We ran PBEsol on rhombohedral Bi1 Cs1 F6 K1 Rb1 in #146 and found that its mean electronic relative permittivity is 2.323, its long-wavelength refractive index (mean over directions) is 1.524 and its birefringence (extraordinary less ordinary index) is -0.016.
When cubic Ag1 Pd1 Y2 in #225 is calculated with PET-OMAD-S (machine-learned potential), the formation energy is -0.60 eV/atom.
We ran PBEsol on monoclinic In1 Nb4 Pd1 in #10 and found that its lattice constant a is 3.418 Å, its lattice constant b is 4.379 Å, its lattice constant c is 7.179 Å, its density is 9.432 g/cm³, its mean distance to the nearest neighbour is 2.777 Å and its mean distance from Nb to its 14 nearest neighbours is 3.014 Å.
When tetragonal Co8 Sn1 in #139 is calculated with r²SCAN+rVV10, the formation energy is 0.06 eV/atom.
We ran HSE03 on orthorhombic Re1 Ti2 V9 in #65 (+2% biaxial strain in the (010) plane) and found that its calculated band gap is 0.00 eV.
We ran r²SCAN+rVV10 on monoclinic Pt1 S3 Se3 Sn2 in #8 (+1% biaxial strain in the (001) plane) and found that its energy relative to the unstrained cell is 2.248 meV/atom and its mean in-plane stress, positive in tension is 1.536 GPa.
We ran PBEsol+U+SOC on Heusler GdPd$_{2}$In (+2% biaxial strain in the (001) plane) and found that its density of states within about 0.2 eV of the Fermi level is 0.589 states/eV per atom, its largest spin moment on one atom is 6.883 μB and its largest orbital moment on one atom, in size is 0.003 μB.
When tetragonal Cu3 Rh2 in #139 is calculated with r2SCAN, the volume is 12.6 Å³/atom.
We ran LDA on SrTeSO6 in R3 and found that its calculated band gap is 2.58 eV.
When tetragonal Ag2 Be1 Sn1 Te4 in #121 is calculated with PET-OMat-S (machine-learned potential) (remark: without LO-TO splitting), the highest zone-center phonon is 433 cm-1.
We ran r2SCAN on tetragonal Al4 Au1 In1 Y1 in #123 (on the lattice of YRhInAl4) and found that its density of states within about 0.2 eV of the Fermi level is 0.254 states/eV per atom.
When rhombohedral Ba1 F6 Si1 in #166 (+1% uniaxial strain along [0001]) is calculated with r²SCAN+SOC, the energy relative to the unstrained cell is 0.484 meV/atom and the uniaxial stress, positive in tension is 1.166 GPa.
When cubic Al1 O4 V1 in #227 is calculated with r2SCAN, the hole mass (harmonic mean over directions) is 1.425 m_e.
We ran PBEsol on hexagonal C6 Nb1 V1 W4 in #187 and found that its volume is 10.3 Å³/atom.
We ran HSE06 on orthorhombic ordered W$_{0.5}$Mo$_{1.5}$Ta$_{0.5}$Nb$_{0.5}$ in #35 and found that its calculated band gap is 0.00 eV.
We ran HSE06 on wurtzite ZnO in P63mc (+2.4% biaxial strain in the (10-10) plane, other dimensions held) and found that its calculated band gap is 2.35 eV. When unstrained ZnO (wurtzite, P63mc) is measured, the band gap is 3.37 eV (bulk).
We ran LDA on trigonal Pb2 S1 Sn1 Te2 in #156 (+1.6% biaxial strain in the (0001) plane) and found that its energy relative to the unstrained cell is 3.190 meV/atom and its mean in-plane stress, positive in tension is 1.123 GPa.
We ran r²SCAN+rVV10 on hexagonal Ge1 Mn2 in #194 (+1% biaxial strain in the (0001) plane) and found that its magnetic moment is 2.15 μB/atom.
When orthorhombic Hf1 N3 Ti1 V1 in #44 is calculated with TM, the calculated band gap is 0.00 eV.
We ran WC on CaAu2Ga3 in P6/mmm and found that its density of states within about 0.2 eV of the Fermi level is 0.312 states/eV per atom.
When Ba4SiGe3O12 in P1 is calculated with HSE06, the shear modulus (Hill average) is 27.50 GPa, the Young's modulus (Hill average) is 70.38 GPa, the highest zone-centre vibration of the computed cell is 1009 cm⁻¹, the energy of mixing from BaSiO3 and BaGeO3 in the P212121 structure is 1.977 meV/atom, the Poisson's ratio (Hill average) is 0.280 and the longitudinal speed of sound in a polycrystal is 4.314 km/s.
We ran SevenNet-l3i5 (machine-learned potential) on tetragonal Ba1 Sc1 Sn1 in #129 (remark: doubtful: it relaxed to a cell whose proportions differ from the given one's by over 8%) and found that its formation energy is -0.62 eV/atom.
We ran HSE06 on La2Ni3Sn in P-6m2 and found that its density of states within about 0.2 eV of the Fermi level is 0.494 states/eV per atom.
We ran HSE06 on orthorhombic ordered BeZnS$_{0.5}$Te$_{1.5}$ in #25 and found that its density is 5.032 g/cm³, its mean distance to the nearest neighbour is 2.432 Å, its lattice constant a is 4.015 Å, its lattice constant b is 4.043 Å, its lattice constant c is 11.46 Å and its mean distance from the Zn site to its 4 nearest neighbours is 2.555 Å.
When BaSr5S2Se4 in C2/m is calculated with HSE06, the hole mass (harmonic mean over directions) is 0.535 m_e and the energy of mixing from Ba3SSe2 and Sr3SSe2 in the Immm structure is 8.509 meV/atom.
We ran PBEsol on InGa6P7 in R3m (at 4 GPa) (remark: doubtful) and found that its mean electronic relative permittivity is 10.49 and its long-wavelength refractive index (mean over directions) is 3.239.
We ran r2SCAN on orthorhombic Pt1 Rh1 V1 W1 in #47 (+3% shear strain between [100] and [001]) (remark: without LO-TO splitting) and found that its highest zone-center phonon is 244 cm-1.
When Al4Se3SCl4 in P1 is calculated with rMS-RPBEl (remark: doubtful), the electron effective mass is 0.46 m_e.
We ran PET-MAD-S 1.6 (machine-learned potential) on BaMgAsCl in P4/nmm and found that its shear modulus (Hill average) is 20.66 GPa, its Young's modulus (Hill average) is 52.08 GPa, its elastic constant C11 is 73.67 GPa, its elastic constant C12 is 19.74 GPa, its elastic constant C13 is 21.74 GPa and its elastic constant C33 is 54.57 GPa.
When TaNO in I41md (-1.5% biaxial strain in the (001) plane) is calculated with HSE06, the calculated smallest direct gap is 3.199 eV. In experiments on unstrained TaNO (C2/m), the smallest direct gap is 2.59 eV (powder, optical).
When hexagonal K1 Po2 Sc1 in #194 is calculated with r2SCAN, the density is 5.906 g/cm³, the mean distance to the nearest neighbour is 3.181 Å, the lattice constant a is 4.411 Å, the lattice constant c is 16.76 Å and the mean distance from the Sc site to its 6 nearest neighbours is 3.049 Å.
We ran PET-OMat-S (machine-learned potential) on tetragonal ordered Ta$_{0.5}$Nb$_{0.5}$Co$_{3}$Al$_{2}$ in #139 and found that its transverse speed of sound in a polycrystal is 3.422 km/s and its elastic Debye temperature is 489.9 K.